LiZr2(AsO4)3 (R-3c)
functional: r2SCAN+rVV10
cell volume per atom: 14.9 Å^3/atom

NaCl-type tin arsenide
functional: r2SCAN+rVV10
cell volume per atom: 23.4 Å^3/atom

TaNb3C4 (#221)
functional: r2SCAN+rVV10
cell volume per atom: 11.2 Å^3/atom

Ni5Ge3 (#15)
functional: r2SCAN meta-GGA
cell volume per atom: 12.1 Å^3/atom

BiMg24Al15N32 (#1)
functional: r2SCANh
cell volume per atom: 11.0 Å^3/atom

Ni2TiSi (#194)
functional: r2SCAN meta-GGA
cell volume per atom: 12.3 Å^3/atom

W2FeB2 (#71)
functional: r2SCAN meta-GGA
cell volume per atom: 10.3 Å^3/atom

BeHgGe2P4 (I-4)
functional: r2SCAN meta-GGA
cell volume per atom: 19.8 Å^3/atom

CaPdPb (#62)
functional: r2SCAN meta-GGA
cell volume per atom: 23.8 Å^3/atom
expt.: CaPdPb (P-62m): volume = 23.00 Å³/atom (diffraction)

Hf36GaSi17C18 (P-6m2), no spin
functional: r2SCAN meta-GGA
cell volume per atom: 15.5 Å^3/atom

Dy2InTe (#194)
functional: r2SCAN meta-GGA
cell volume per atom: 29.7 Å^3/atom

CrNbSe5 (#11)
functional: r2SCAN+rVV10
cell volume per atom: 21.6 Å^3/atom

Nd2CuO4-type La2PdO4
functional: r2SCAN+rVV10
cell volume per atom: 14.7 Å^3/atom
expt.: volume = 14.82 Å³/atom (diffraction)

Ru3Ge7 (#229)
functional: r2SCAN meta-GGA
cell volume per atom: 16.3 Å^3/atom

Li24CuNb7O28 (#1)
functional: r2SCAN meta-GGA
cell volume per atom: 9.9 Å^3/atom

Zr4ON (#109)
functional: r2SCAN meta-GGA
cell volume per atom: 16.1 Å^3/atom

rock-salt MgSe (Fm-3m)
functional: r2SCAN+rVV10
cell volume per atom: 20.3 Å^3/atom

NiCu47Sn16 (#8)
functional: r2SCAN meta-GGA
cell volume per atom: 14.0 Å^3/atom

UZrC2 (#166)
functional: r2SCAN+rVV10
cell volume per atom: 14.2 Å^3/atom

AcNbO4 (I41/a)
functional: r2SCAN meta-GGA
cell volume per atom: 15.3 Å^3/atom

Y15ScAu16 (#225)
functional: GGA-PBEsol
cell volume per atom: 22.2 Å^3/atom

BaAl2Sb2O7 (#155)
functional: r2SCAN+rVV10
cell volume per atom: 17.0 Å^3/atom

HZO (HfZrO4) (#14)
functional: r2SCAN meta-GGA
cell volume per atom: 12.7 Å^3/atom

Al16Sb15AsO48 (#146)
functional: optB86b-vdW
cell volume per atom: 14.0 Å^3/atom